At the PET-OMat-S (machine-learned potential) level, YAlN2 (yttrium aluminum nitride) (P-3m1, no. 164) (remark: without LO-TO splitting) shows a highest zone-center phonon of 655 cm-1.
At the PET-OMat-S (machine-learned potential) level, ordered Ca2AsCl0.2Br0.8 (R-3m, no. 166) (remark: without LO-TO splitting) shows a highest zone-center phonon of 233 cm-1.
At the PBE+SOC level, wurtzite ZnO (P63mc, no. 186) (remark: without LO-TO splitting) shows a highest zone-center phonon of 524 cm-1. In experiments on ZnO (P63mc), the highest zone-centre phonon is 552 cm⁻¹ (the silent B1 mode, at 10 K, by inelastic neutron scattering, on a single crystal).
At the DFT (PBE) level, ordered Hf0.5Ti0.5NiSn (Pmn21, no. 31) (+4.5% (100) biaxial strain) (remark: without LO-TO splitting) shows a highest zone-center phonon of 227 cm-1.
According to SevenNet-l3i5 (machine-learned potential), ordered In0.5Ga0.5N (P-4m2, no. 115) (under uniaxial strain of +1.5% in the [001] direction) (remark: without LO-TO splitting) has a highest zone-center phonon of 595 cm-1.
According to vdW-DF2, Mg2Pb (Fm-3m) (remark: without LO-TO splitting) has a highest zone-center phonon of 195 cm-1.
At the DFT (PBE) level, Ba2HfPbO6 (barium hafnium lead oxide) (P4/mmm, no. 123) (+2% (001) biaxial strain) (remark: without LO-TO splitting) shows a highest zone-center phonon of 687 cm-1.
At the SevenNet-l3i5+D3(BJ) (machine-learned potential) level, YGaO3 (R32) (remark: without LO-TO splitting) shows a highest zone-center phonon of 623 cm-1.
According to GFN1-xTB (tight binding), wurtzite InN (-3.6% (11-20) biaxial strain) (remark: without LO-TO splitting) has a highest zone-center phonon of 450 cm-1. Experiment gives InN (F-43m) a highest zone-centre phonon of 457 cm⁻¹ (film, Raman scattering).
At the GFN1-xTB (tight binding) level, B2NAs (P3m1, no. 156) (remark: without LO-TO splitting) shows a highest zone-center phonon of 906 cm-1.
According to PET-OMat-S (machine-learned potential), ordered Ta0.5Nb0.5Co2 (P-6m2, no. 187) (remark: without LO-TO splitting) has a highest zone-center phonon of 356 cm-1.
At the DFT (PBE) level, RuWC2 (ruthenium tungsten carbide) (P3m1, no. 156) (remark: without LO-TO splitting) shows a highest zone-center phonon of 707 cm-1.
According to SevenNet-l3i5 (machine-learned potential), the Ni-Cu-Zn compound NiCu2Zn (P4/mmm, no. 123) (remark: without LO-TO splitting) has a highest zone-center phonon of 268 cm-1.
At the DFT (PBEsol) level, Ca3SnSe4 (Pmmm) (remark: without LO-TO splitting) shows a highest zone-center phonon of 217 cm-1.
At the PET-OMat-S+D3(BJ) (machine-learned potential) level, Y4Sb2Se3 (P-43m) (remark: without LO-TO splitting) shows a highest zone-center phonon of 218 cm-1.
According to DFT (PBEsol), CaZnO2 (calcium zinc oxide) (P-4m2, no. 115) (-1.5% (001) biaxial strain) (remark: without LO-TO splitting) has a highest zone-center phonon of 475 cm-1.
At the DFT (PBEsol) level, Ca3P2 (calcium phosphide) (P-3m1, no. 164) (under uniaxial strain of -2% in the [11-20] direction) (remark: without LO-TO splitting) shows a highest zone-center phonon of 280 cm-1.
According to PET-OMat-S (machine-learned potential), antiperovskite Co3GaN (remark: without LO-TO splitting) has a highest zone-center phonon of 580 cm-1.
At the PBEsol+D3 level, ordered CdS0.5Se0.5 (P4/mmm, no. 123) (under uniaxial strain of +1.6% in the [001] direction) (remark: without LO-TO splitting) shows a highest zone-center phonon of 204 cm-1.
According to DFT (r2SCAN), C15 LaAl2 (under 6 GPa) (remark: without LO-TO splitting) has a highest zone-center phonon of 360 cm-1.
According to GFN1-xTB (tight binding), NbWSSe3 (P3m1, no. 156) (remark: doubtful: it relaxed to a cell whose proportions differ from the given one's by over 8%; without LO-TO splitting) has a highest zone-center phonon of 329 cm-1.
According to rigid-ion Morse (force field), ZrGeSi2O8 (Pm, no. 6) (remark: without LO-TO splitting) has a highest zone-center phonon of 990 cm-1.
At the SevenNet-0 (machine-learned potential) level, Bi2O2Se (I4/mmm) (remark: without LO-TO splitting) shows a highest zone-center phonon of 396 cm-1.
At the DFT (PBE) level, gamma-TiH (P42/mmc, no. 131) (+1.5% (001) biaxial strain) (remark: without LO-TO splitting) shows a highest zone-center phonon of 1398 cm-1.